{"formula": "CsW2N6", "sg": "Fd-3m", "xc": "PET-OMAD-S (machine-learned potential)", "Voigt–Reuss–Hill shear modulus [GPa]": 31.61, "Hill-averaged Young's modulus [GPa]": 84.54, "stiffness matrix element C11 [GPa]": 118.3, "stiffness matrix element C12 [GPa]": 70.59, "stiffness matrix element C44 [GPa]": 38.19}
{"formula": "In2AlSb3", "sg": "C2221", "xc": "DFT-LDA", "remark": "doubtful: it includes the strain energy of another functional's geometry", "E_form [eV per atom]": -0.1}
{"formula": "Mg3SSe2", "sg": "Imm2", "xc": "DFT-LDA", "average volume per atom [A^3/atom]": 25}
{"formula": "WTaCN", "sg": "Pm", "xc": "DFT (r2SCAN)", "shortest bond length from W to its first coordination sphere [Å]": 2.143, "first-shell W bond distance (max.) [Å]": 2.285}
{"formula": "Cd3STe2", "sg": "Cm", "case": "at 1 GPa", "xc": "HSE06@PBE", "calculated bandgap energy [eV]": 1.0}
{"formula": "ordered PdGe0.25Si0.75", "sg": "R3", "xc": "DFT (PBE)", "theoretical density [g/cm^3]": 8.049, "mean nearest-neighbour (NN) spacing [Å]": 2.576, "lattice parameter a [Å]": 6.884, "unit-cell edge length c [Å]": 8.784, "Pd-site bond length averaged over the 13 nearest neighbours [Å]": 2.834}
{"formula": "SiSn", "sg": "P3m1", "xc": "SevenNet-0 (machine-learned potential)", "average volume per atom [A^3/atom]": 27}
{"formula": "Co3PtSi8", "sg": "Pmmm", "xc": "PET-OMat-S (machine-learned potential)", "lowest optical-branch frequency at the BZ center (negative for an imaginary mode) [1/cm]": 85.23}
{"formula": "RuB4 (ruthenium tetraboride)", "sg": "Pnnm", "xc": "DFT-LDA", "calculated bandgap energy [eV]": 0.0}
{"formula": "B1 lithium chloride", "case": "+4.5% biaxial strain in the (110) plane", "experiment": "unstrained LiCl (Fm-3m): band gap 9.33 eV", "xc": "GW (G0W0@PBEsol)", "calculated Eg (direct) [eV]": 8.395}
{"formula": "PrLuAgZn", "sg": "P4mm", "case": "on the lattice of PrScAgZn", "xc": "DFT (PBEsol)", "remark": "doubtful", "magnetization M [μ_B/atom]": 0.6}
{"formula": "Zn2PbP2", "sg": "P-4m2", "xc": "PET-MAD-S 1.6 (machine-learned potential)", "lowest optical-branch frequency at the BZ center (negative for an imaginary mode) [1/cm]": 29.79}
{"formula": "YPd3N2I2", "sg": "Cc", "xc": "DFT (PBE)", "density of states N(E) averaged over approximately EF ± 0.4 eV [states/eV per atom]": 0.406}
{"formula": "Au2Pb", "sg": "Fd-3m", "experiment": "volume 20.75 Å³/atom (diffraction)", "xc": "DFT (r2SCAN)", "average volume per atom [A^3/atom]": 22}
{"formula": "ordered Hf0.5Ti0.5O2", "sg": "Pc", "case": "-1% biaxial strain in the (010) plane", "xc": "DFT (PBEsol)", "first-shell Ti bond distance (max.) [Å]": 2.161, "ε⊥ (normal to the (010) plane) [%]": 1.027}
{"formula": "CrB-type nickel monoboride", "case": "+1.5% uniaxial strain along [001]", "experiment": "NiB (oC8, Cmcm): a = 2.93 Å (on the paper's own axes); unstrained NiB (CrB type, Cmcm): density 7.13 g/cm³", "xc": "DFT (PBEsol)", "lattice parameter a [Å]": 2.864, "unit cell dimension b [Å]": 7.298, "unit-cell edge length c [Å]": 3.014, "theoretical density [g/cm^3]": 7.327, "mean nearest-neighbour (NN) spacing [Å]": 1.943, "shortest bond length from B to its first coordination sphere [Å]": 1.803}
{"formula": "GaAlN2", "sg": "Pmn21", "xc": "GLLB-SC", "electron effective mass m* [m_e]": 0.26}
{"formula": "ordered In0.5Ga0.5N", "sg": "P3m1", "case": "-1% biaxial strain in the (10-10) plane", "experiment": "In0.5Ga0.5N (alloy, wurtzite, P63mc): band gap 1.75 eV (film, 295 K, optical absorption)", "xc": "DFT-LDA", "calculated bandgap energy [eV]": 0.5}
{"formula": "Mg2Zn3O5", "sg": "Imm2", "xc": "DFT (PBEsol)", "lattice parameter a [Å]": 3.244, "unit cell dimension b [Å]": 16.18, "unit-cell edge length c [Å]": 4.516, "theoretical density [g/cm^3]": 4.552, "mean nearest-neighbour (NN) spacing [Å]": 1.970, "shortest bond length from O to its first coordination sphere [Å]": 1.965}
{"formula": "TaRuCoTi", "sg": "P4mm", "xc": "PET-OMat-S (machine-learned potential)", "K0 [GPa]": 202}
{"formula": "WPCl", "case": "two-dimensional structure, +4% biaxial strain in its plane", "xc": "DFT (PBEsol)", "remark": "doubtful", "ionization potential [eV]": 6.2}
{"formula": "CuZnH3", "sg": "Pm-3m", "case": "at 3 GPa", "xc": "DFT (PBE)", "lattice parameter a [Å]": 3.479, "theoretical density [g/cm^3]": 5.202, "mean nearest-neighbour (NN) spacing [Å]": 1.884, "shortest bond length from Zn to its first coordination sphere [Å]": 1.740, "first-shell Zn bond distance (max.) [Å]": 1.740, "dilatation ΔV/V [%]": -3.845}
{"formula": "Sb2TiAlO6", "sg": "Pmm2", "xc": "DFT (r2SCAN)", "magnetization M [μ_B/atom]": 0.1}
{"formula": "TiWSi4", "sg": "Amm2", "xc": "DFT (PBE)", "density of states N(E) averaged over approximately EF ± 0.2 eV [states/eV per atom]": 0.562}
{"formula": "CsKFCl", "sg": "P4/mmm", "case": "on the lattice of CsRbFCl", "xc": "HSE06@PBE", "calculated bandgap energy [eV]": 6.0}
{"formula": "TlH2F", "sg": "P4/mmm", "xc": "SevenNet-0 (machine-learned potential)", "E_form [eV per atom]": -0.2}
{"formula": "KTcO4 (potassium pertechnetate)", "sg": "I41/a", "case": "at 3 GPa", "xc": "DFT (PBEsol)", "electron effective mass m* [m_e]": 2.46}
{"formula": "Na3ClI2", "sg": "P-3m1", "case": "+3% biaxial strain in the (0001) plane, other dimensions held", "xc": "HSE06@PBE", "calculated bandgap energy [eV]": 4.2}
{"formula": "L12 TiPd3", "sg": "Pm-3m", "xc": "DFT (PBE)", "remark": "doubtful", "density of states N(E) averaged over approximately EF ± 0.2 eV [states/eV per atom]": 0.356}
{"formula": "IrCo3", "sg": "P-6m2", "case": "+1% biaxial strain in the (0001) plane", "xc": "DFT (PBEsol)", "average volume per atom [A^3/atom]": 12}
{"formula": "H2CoO2", "sg": "P-3m1", "xc": "PBE+D2", "magnetization M [μ_B/atom]": 0.6}
{"formula": "ordered MgTe0.25Se0.75", "sg": "R3m", "xc": "DFT (r2SCAN)", "reciprocal of the direction-averaged inverse hole effective mass [m_e]": 0.540}